First-principles data

cubic Na3AsS4 (I-43m, No. 217); PET-OMat-S (machine-learned potential); V/N 22.6 Å3/atom
wurtzite MgS (P63mc); MACE-MPA-0 (machine-learned potential); V/N 23.2 Å3/atom [expt.: MgS (Fm-3m): volume = 17.61 Å³/atom (diffraction)]
NaBiS2 (I41/amd), +2.4% uniaxial strain along [100]; MACE-MPA-0 (machine-learned potential); V/N 24.4 Å3/atom
TiFe (Pm-3m), at 2 GPa; PW91; V/N 12.7 Å3/atom [expt.: TiFe (Pm-3m) at ambient pressure: volume = 13.18 Å³/atom (diffraction)]
tetragonal intermetallic Fe2PdNi (P4/mmm, No. 123), +1.5% biaxial strain in the (001) plane; EAM (force field); V/N 12.5 Å3/atom
rhombohedral Sb (R-3m), +1.5% biaxial strain in the (11-20) plane; DFT (PBEsol); V/N 30.2 Å3/atom [expt.: unstrained Sb (R-3m): volume = 29.99 Å³/atom (78 K, diffraction)]
rhombohedral magnesium zinc oxide (MgZn5O6) (R3, No. 146), -1.5% biaxial strain in the (10-10) plane; rigid-ion Morse (force field); V/N 11.6 Å3/atom
trigonal ScGe2SbTe5 (P3m1, No. 156), +2.4% uniaxial strain along [11-20]; rev-vdW-DF2; V/N 29.5 Å3/atom